DFT results

Ir3 Pt1 [Cmmm], +0.8% uniaxial strain parallel to [100] / DFT (PBE) / calculated band gap 0.00 eV
ordered Ta$_{0.5}$Nb$_{0.5}$N [Pmmn], pressure: 10 GPa / WC / density of states N(E) averaged over approximately E$_F$ ± 0.2 eV 0.410 states/eV per atom
Cd1 O4 Sc2 [Fd$\bar{3}$m] / DFT (PBEsol) / lowest Γ-point phonon frequency excluding acoustic modes (imaginary reported as negative) 123.1 cm⁻¹ / average high-frequency dielectric constant 4.632 / polarization-averaged long-wavelength refractive index 2.152 / Δn (n$_e$ − n$_o$) 0.000
tetragonal hafnium oxide, (001) plane strained biaxially by -0.8% / GW (G0W0@PBE) / calculated lowest direct band-gap energy E$_{dir}$ 6.438 eV [experiment: unstrained HfO2 (monoclinic, P21/c): smallest direct gap 5.61 eV (powder, 300 K, diffuse reflectance)]
Al1 Cu1 O8 W2 [C2/c] / DFT (PBEsol) / calculated lowest direct band-gap energy E$_{dir}$ 1.059 eV
ordered Mg$_{0.5}$Zn$_{0.5}$O [Pmmn], uniaxial strain ∥ [001]: +3.6%, transverse dimensions constant / rigid-ion Morse (force field) / elastic strain energy 11.17 meV atom⁻¹ / uniaxial stress (tension positive) 10.24 GPa
Bi1 F6 K2 Na1 [P4/mmm] / HSE06@PBE / calculated lowest direct band-gap energy E$_{dir}$ 4.500 eV
ordered Ge$_{0.5}$Si$_{0.5}$O$_2$ [P2$_1$], (001) plane strained biaxially by -1.6% / DFT (PBEsol) / maximum distance from Ge to its first-shell neighbors 1.755 angstrom / (001) out-of-plane strain 0.164 %